SrTiO3 (space group I4/m), (001)-plane biaxial strain: +2% by PET-OMAD-S (machine-learned potential) => cell volume per atom 14.4 Å³ per atom [expt.: unstrained SrTiO3 (Pm-3m): volume 11.85 Å³/atom (diffraction)]
V5Mo3 (space group P4/mmm) by OFR2 => cell volume per atom 13.9 Å³ per atom
CoPtSi4 (space group P4/mmm) by DFT (LDA) => cell volume per atom 13.9 Å³ per atom
YGaSnSi (space group P4/mmm), (110)-plane biaxial strain: +3% by r2SCAN+D3(BJ)-ATM => cell volume per atom 21.8 Å³ per atom